Computed values

orthorhombic Cd₂SbTaAs₄ (Pmm2) was studied in MACE-MPA-0 (machine-learned potential), where its lowest q = 0 optical phonon frequency ν_opt (minus sign if imaginary) equals 32.43 cm^-1. Within PBE+D3(BJ), rhombohedral InBAsSb (R3m) is found to have a lowest q = 0 optical phonon frequency ν_opt (minus sign if imaginary) of 51.89 cm^-1. rhombohedral Zr₂Co₂PSb (R3m) was studied in DFT (PBE), where its lowest q = 0 optical phonon frequency ν_opt (minus sign if imaginary) equals 122.7 cm^-1. Within rVV10, WMoTe4 (Pmma) is found to have a lowest q = 0 optical phonon frequency ν_opt (minus sign if imaginary) of 21.75 cm^-1. monoclinic PbSi₃C₂Ge₂ (Pm) was studied in GFN1-xTB (tight binding), where its lowest q = 0 optical phonon frequency ν_opt (minus sign if imaginary) equals 75.47 cm^-1. Within DFT (PBEsol), CuAu-ordered GaAlN₂ (P-4m2) is found to have a lowest q = 0 optical phonon frequency ν_opt (minus sign if imaginary) of 251.5 cm^-1. W4S7Se (P3m1) (+2.4% biaxial strain in the (0001) plane) was studied in PBE+D3(BJ), where its lowest q = 0 optical phonon frequency ν_opt (minus sign if imaginary) equals 18.51 cm^-1. Within PBE+D3(BJ), rhombohedral Hg₂SeTe (R3m) is found to have a lowest q = 0 optical phonon frequency ν_opt (minus sign if imaginary) of 16.89 cm^-1. Within DFT (PBEsol), tetragonal MoCu (P4/nmm) (on the lattice of TiCu) is found to have a lowest q = 0 optical phonon frequency ν_opt (minus sign if imaginary) of -92.33 cm^-1. trigonal BeZnS₂ (P3m1) was studied in optB88-vdW (remark: doubtful), where its lowest q = 0 optical phonon frequency ν_opt (minus sign if imaginary) equals 102.5 cm^-1. Within DFT (PBEsol), tetragonal SnPbSe₂ (P4/nmm) is found to have a lowest q = 0 optical phonon frequency ν_opt (minus sign if imaginary) of 29.70 cm^-1. wurtzite AlSb (P63mc) (-1% biaxial strain in the (11-20) plane) was studied in DFT (PBEsol), where its lowest q = 0 optical phonon frequency ν_opt (minus sign if imaginary) equals 41.10 cm^-1. Within DFT (PBEsol), tetragonal Zn₂HgSeTe₂ (I-4m2) is found to have a lowest q = 0 optical phonon frequency ν_opt (minus sign if imaginary) of 28.51 cm^-1. Within DFT (PBEsol), hcp Ru (P63/mmc) (-0.5% biaxial strain in the (0001) plane) is found to have a lowest q = 0 optical phonon frequency ν_opt (minus sign if imaginary) of 196.3 cm^-1. rhombohedral KNbSe₃ (R3m) was studied in DFT (PBE), where its lowest q = 0 optical phonon frequency ν_opt (minus sign if imaginary) equals 43.24 cm^-1. Within PBE+D3(BJ), orthorhombic Al₂Se₂ClBr (Pmm2) is found to have a lowest q = 0 optical phonon frequency ν_opt (minus sign if imaginary) of 64.57 cm^-1, a mean high-frequency relative permittivity of 5.620 and a long-wavelength index of refraction (isotropic average) of 2.371. Within PET-OMat-S (machine-learned potential), Al2PSb (P3m1) is found to have a lowest q = 0 optical phonon frequency ν_opt (minus sign if imaginary) of 67.53 cm^-1. Within PET-OMat-S (machine-learned potential), hexagonal ErNb (P-6m2) is found to have a lowest q = 0 optical phonon frequency ν_opt (minus sign if imaginary) of 62.62 cm^-1. Within PET-MAD-S 1.6 (machine-learned potential), trigonal palladium ditelluride (PdTe₂) (P-3m1) (at 1.5 GPa) is found to have a lowest q = 0 optical phonon frequency ν_opt (minus sign if imaginary) of 76.24 cm^-1. Within SevenNet-0 (machine-learned potential), tetragonal Zr₄CP₄ (I4/mmm) (+1.5% biaxial strain in the (001) plane, other dimensions held) is found to have a lowest q = 0 optical phonon frequency ν_opt (minus sign if imaginary) of 37.25 cm^-1. Within optB88-vdW, WZrS2Te2 (P-6m2) is found to have a lowest q = 0 optical phonon frequency ν_opt (minus sign if imaginary) of 21.80 cm^-1. fluorite-type Al2Cu (Fm-3m) (+3% biaxial strain in the (001) plane) was studied in PET-OMat-S (machine-learned potential), where its lowest q = 0 optical phonon frequency ν_opt (minus sign if imaginary) equals 235.9 cm^-1. A sheet of WSeTe was studied in DFT (PBE), where its lowest q = 0 optical phonon frequency ν_opt (minus sign if imaginary) equals 136.4 cm^-1. cubic Cu₄ICl₃ (P-43m) (-3% biaxial strain in the (111) plane) was studied in r2SCAN meta-GGA (remark: doubtful: the differences between the cells may be largely numerical noise or rounding), where its lowest q = 0 optical phonon frequency ν_opt (minus sign if imaginary) equals 22.62 cm^-1. rock-salt NaBr (Fm-3m) (-3.6% biaxial strain in the (001) plane, other dimensions held) was studied in AM05, where its lowest q = 0 optical phonon frequency ν_opt (minus sign if imaginary) equals 118.6 cm^-1, its mean high-frequency relative permittivity equals 2.924, its long-wavelength index of refraction (isotropic average) equals 1.710 and its optical anisotropy Δn (ne − no) equals 0.003. In the lab, unstrained NaBr (Fm-3m) shows an electronic permittivity of 2.6 (table mostly at 300 K) and a refractive index of 1.6412 (at 589.3 nm). InGaSSe (P3m1) was studied in DFT-LDA, where its lowest q = 0 optical phonon frequency ν_opt (minus sign if imaginary) equals 19.81 cm^-1. Within DFT-LDA, tetragonal Zn₈SnSiGe₂ (I4/mmm) is found to have a lowest q = 0 optical phonon frequency ν_opt (minus sign if imaginary) of -37.62 cm^-1. Within DFT (PBEsol), hexagonal close-packed yttrium is found to have a lowest q = 0 optical phonon frequency ν_opt (minus sign if imaginary) of 89.94 cm^-1. rhombohedral In₄GaP₃As₂ (R3m) was studied in PET-MAD-S 1.6 (machine-learned potential), where its lowest q = 0 optical phonon frequency ν_opt (minus sign if imaginary) equals 34.39 cm^-1. trigonal lanthanum yttrium oxide (LaYO₃) (P-3m1) (+3.6% biaxial strain in the (0001) plane) was studied in r2SCAN meta-GGA, where its lowest q = 0 optical phonon frequency ν_opt (minus sign if imaginary) equals 75.08 cm^-1, its mean high-frequency relative permittivity equals 4.380, its long-wavelength index of refraction (isotropic average) equals 2.093 and its optical anisotropy Δn (ne − no) equals 0.001. wurtzite AlP (P63mc) was studied in r2SCAN meta-GGA, where its lowest q = 0 optical phonon frequency ν_opt (minus sign if imaginary) equals 111.7 cm^-1. Within PET-OMAD-S (machine-learned potential), alpha-LiFeO2-type lithium indium oxide is found to have a lowest q = 0 optical phonon frequency ν_opt (minus sign if imaginary) of 137.5 cm^-1.